{"formula": "CsSrMnBr5", "sg": "No. 15", "xc": "DFT-HSE06", "maximum absolute local magnetic moment on Mn (atomic-sphere integration) [μ_B]": 4.45}
{"formula": "Li2CdW2O8", "sg": "No. 2", "xc": "DFT-r2SCAN", "average atomic basin volume of lithium from Bader analysis [Å^3]": 3.1, "average atomic basin volume of cadmium from Bader analysis [Å^3]": 13.7, "average atomic basin volume of tungsten from Bader analysis [Å^3]": 9.1, "average atomic basin volume of oxygen from Bader analysis [Å^3]": 13.6}
{"formula": "Cs2AgCmBr6", "sg": "No. 225", "xc": "DFT-HSE06", "calculated band gap [eV]": 4.15}
{"formula": "InNb(PO4)2", "sg": "No. 12", "xc": "DFT-r2SCAN", "n(In 5s) per atom summed over filled states": 1.9, "indium 5s band centre (filled states only, valence band top at zero) [eV]": -0.88, "n(In 5p) per atom summed over filled states": 0.4, "indium 5p band centre (filled states only, valence band top at zero) [eV]": -3.44, "n(Nb 4d) per atom summed over filled states": 2.5, "niobium 4d band centre (filled states only, valence band top at zero) [eV]": -5.86}
{"formula": "Zr3Co2Ga3", "sg": "No. 63", "xc": "DFT-r2SCAN", "g(E_F) [per eV per atom]": 0.57}
{"formula": "Ni2HfGe", "sg": "Cmcm", "xc": "DFT-HSE06", "calculated band gap [eV]": 0.00}
{"formula": "La4IrS3", "sg": "No. 139", "xc": "r²SCAN+rVV10", "g(E_F) [per eV per atom]": 1.04}
{"formula": "BaLaO2Cl", "sg": "No. 99", "xc": "r²SCAN+rVV10", "effective hole mass parallel to the ab plane [m_0]": 3.2}
{"formula": "LN", "sg": "No. 99", "xc": "DFT-r2SCAN", "electric field gradient V_zz at Li [×10²¹ V/m²]": 0.22, "EFG asymmetry (Li)": 0.00, "Li NQCC (absolute value) [MHz]": 0.210, "maximum lithium nuclear quadrupole resonance (NQR) frequency [MHz]": 0.105, "electric field gradient V_zz at Nb [×10²¹ V/m²]": 3.66, "EFG asymmetry (Nb)": 0.00, "measured": "LiNbO3 (R3c): quadrupole coupling = 0.0552 MHz (for Li, for ⁷Li)"}
{"formula": "AgTaBr6", "sg": "No. 12", "xc": "r²SCAN+rVV10", "CB effective mass m_n* within the layers [m_0]": 0.86, "electron density-of-states effective mass [m_0]": 1.4, "N_c at 300 K [per cm³]": 4.2e+19, "energy separation to the next conduction band [eV]": 0.30, "hole effective mass [m_0]": 1.1, "effective mass of holes within the layers [m_0]": 0.96}
{"formula": "VCo2Pt6", "sg": "Fmmm", "xc": "DFT-r2SCAN", "ρλ along the worst axis [×10⁻¹⁶ Ω m²]": 18.7, "spin polarization P of the electric current [%]": 33}
{"formula": "Sr2InBi2", "sg": "Cmc21", "xc": "r²SCAN+rVV10", "centre of gravity of the occupied Bi 6p states with respect to the Fermi energy [eV]": -2.66}
{"formula": "TiNi4Zn", "sg": "No. 216", "xc": "DFT-r2SCAN", "reflection dip wavelength λ_dip [nm]": 620, "reflectance R(λ_dip) [%]": 57}
{"formula": "Y3MoB7", "sg": "No. 63", "xc": "DFT-r2SCAN", "unscreened Drude plasma frequency ħω_p [eV]": 1.66, "lowest of the three principal unscreened plasma energies [eV]": 1.47, "lowest plasmon energy [eV]": 18.77, "solar-weighted absorptance of an optically thick sample [%]": 54, "fraction of daylight transmitted by a 10-nm-thick film [%]": 30, "hyperbolic spectral bandwidth Δ(ħω) [eV]": 0.00}
{"formula": "AgPd(IO3)3", "sg": "No. 2", "xc": "DFT-r2SCAN", "first-neighbor distance r(I–O) [Å]": 1.78, "first-neighbor distance r(Pd–O) [Å]": 1.99, "first-neighbor distance r(Ag–O) [Å]": 2.33}
{"formula": "ScVGe", "sg": "I4/mmm", "xc": "DFT-r2SCAN", "remark": "metallic, and in good metals electrons carry most of the heat", "B/G ratio": 1.65, "v_l [km s⁻¹]": 5.78, "shear-wave speed c_s [km s⁻¹]": 3.35, "average sound velocity [km s⁻¹]": 3.71, "Debye temperature (Θ_D) [K]": 424, "κ_ph,min [W/(m K)]": 1.0}
{"formula": "YCoNiP2", "sg": "No. 119", "xc": "DFT-r2SCAN", "average Bader charge of Y [e]": 1.72, "average Bader charge of Co [e]": 0.05, "average Bader charge of Ni [e]": -0.05, "average Bader charge of P [e]": -0.86}
{"formula": "Li2Mg3Au2Cd", "sg": "No. 115", "xc": "DFT-r2SCAN", "average atomic basin volume of lithium from Bader analysis [Å^3]": 3.8, "average atomic basin volume of magnesium from Bader analysis [Å^3]": 7.2, "average atomic basin volume of gold from Bader analysis [Å^3]": 43.0, "average atomic basin volume of cadmium from Bader analysis [Å^3]": 24.7}
{"formula": "V6CrPt", "sg": "Amm2", "xc": "DFT-r2SCAN", "bulk modulus K [GPa]": 179}
{"formula": "Ti6WIn", "sg": "No. 166", "xc": "DFT-r2SCAN", "volume [Å³/atom]": 17.7}
{"formula": "CeBrCl2", "sg": "No. 11", "xc": "r²SCAN+U", "effective density of states in the valence band at 300 K [per cm³]": 2.1e+21, "energy separation to the next valence band of the same spin [eV]": 0.00, "energy offset to the valence-band maximum of the other spin channel [eV]": 0.91}
{"formula": "C2H3Cd2N3O5S", "sg": "No. 15", "xc": "DFT-HSE06", "calculated band gap [eV]": 5.40}
{"formula": "SrRh6SiSb3", "sg": "No. 187", "xc": "DFT-r2SCAN", "elastic stiffness constant C11 [GPa]": 256, "elastic stiffness constant C12 [GPa]": 115, "elastic stiffness constant C13 [GPa]": 125, "elastic stiffness constant C33 [GPa]": 238, "elastic stiffness constant C44 [GPa]": 85.5}
{"formula": "Li3Bi2ScS6", "sg": "No. 12", "xc": "DFT-r2SCAN", "hull distance [meV atom⁻¹]": 15, "cohesive energy of the solid [eV/atom]": 3.81, "ρ [g/cc]": 4.58, "formation energy with SOC [eV/atom]": -1.164}